How well do first-principles methods describe Pb5Al3F19 phase V?

### Volume
| source | value | notes |
|---|---|---|
| lab | 13.38 Å³/atom | 160 K, diffraction |
| r²SCAN | 13.73 Å³/atom | calculated |